Simulation summary

NbMoBN in Cmcm; r²SCAN; net magnetization 0.00 μ_B/atom
rhombohedral As2Te2Se in #166, substitutional P impurity at the Te site; a hydrogen-like model (on r2SCAN+rVV10's band mass) (remark: a hydrogen-like estimate); deepest defect energy level (above the VBM or below the CBM, whichever is closer) 0.00 eV; phosphorus acceptor depth relative to the valence band edge 0.00 eV
rock salt ThS(100) slab; RPBE (remark: on (100), next to Th); dissociative adsorption barrier of gas-phase H2 (RPBE) 0.376 eV; transition-state energy ETS for dissociative adsorption of H2 with the RPBE functional 0.38 eV
triclinic TiNb2O7 in #1; r²SCAN; K0 167 GPa
orthorhombic BiIn2Te3(001) slab in #71; RPBE (remark: relaxed again to a volume 10% larger than its try's); H adsorption energy minus OH adsorption energy (RPBE) 0.31 eV
tetragonal AgHg2BSe4 in #82; r2SCAN+rVV10; ρ 7.30 g cm⁻³; energy relative to competing phases 49 meV/atom; cohesive energy of the solid 2.87 eV per atom
tetragonal Ba3VO5(101) slab in #140; the study of adsorption in HSE06+D4 (starting from r2SCAN's structures); HSE06-D4 adsorption energy of OH -1.98 eV
tetragonal Ho2Ni2In in #127; r²SCAN; K0 92 GPa
tetragonal La2InH2 in #139, neutral La-site vacancy; r2SCAN with the RPA's correction; lanthanum vacancy energy E_vac with the random-phase approximation (RPA) correction 3.17 eV
monoclinic NaYO2 in #15; r²SCAN; electron polaron level depth (E_CBM − ε_pol) 0.99 eV; electron self-trapping energy 0.24 eV; E_CBM − E_level for an electron self-trapped on yttrium 0.99 eV
monoclinic Cu2CdSiTeSe3 in #8; r2SCAN+rVV10; m*_DOS,e 0.11 m₀; valence-band DOS effective mass 1.39 m₀; closest approach in energy of the next band to the lowest conduction band in the vicinity of the CBM 1.01 eV; minimum directional electron effective mass 0.12 m₀; heaviest principal electron mass 0.13 m₀; energy of the lowest opposite-spin conduction state above the conduction band minimum 0.00 eV
Hg6Si2O7 in C2/m; r2SCAN+rVV10; cell volume per atom 16.6 Å³ per atom; vs observed: volume = 16.74 Å³/atom (diffraction)
rhombohedral SrCaHf7O16 in #146, neutral O-site vacancy, O-rich chemical potentials; r²SCAN; energy of formation 6.22 eV
triclinic Y15Ag16GaSe32(1-10) slab in #1; r²SCAN (remark: perhaps lowered by a distortion); surface energy σ 0.52 J/m²
rhombohedral SmGaTe2 in #166, elements: metals; r²SCAN; lowest formation energy of an AB + BA antisite defect pair 0.60 eV
Ta4NbW4 in I4/mmm; r²SCAN; ρ 16.93 g cm⁻³; energy relative to competing phases 37 meV/atom; cohesive energy of the solid 7.85 eV per atom; DOS at the Fermi level 0.83 per eV per atom
hexagonal ScTe(10-10) slab in #194; r2SCAN+rVV10; work function Φ 3.54 eV
InSbTe3 in R3m; HSE; calculated smallest direct gap 0.87 eV
CoAl2 in Fd-3m; r²SCAN; ρ 4.79 g cm⁻³; energy relative to competing phases 45 meV/atom; cohesive energy of the solid 4.36 eV per atom; DOS at the Fermi level 0.50 per eV per atom
HoCrO3 in Pnma; r2SCAN+U (remark: 4f moments left out); highest magnetic moment on any atom 2.37 Bohr magnetons; saturation magnetization 0.00 T; E(lowest non-FM order) − E(FM) -23 meV per magnetic atom; vs observed: ordered moment = 7 μB (for Ho, 4.2 K, antiferromagnetic component only)
Cu2InAlSe4 in I-4; derived from HSE06, and from the study of doping limits (r2SCAN, against HSE06's band edges); separation of the n-type and p-type Fermi-level pinning energies 1.22 eV
Cu2MgSiSe2S2 in C2; HSE; calculated smallest direct gap 2.49 eV
monoclinic In17Al18BiP36 in #6; r2SCANh; cell volume per atom 23.0 Å³ per atom
tetragonal Ti2V2Co in #139; r²SCAN; cell volume per atom 13.9 Å³ per atom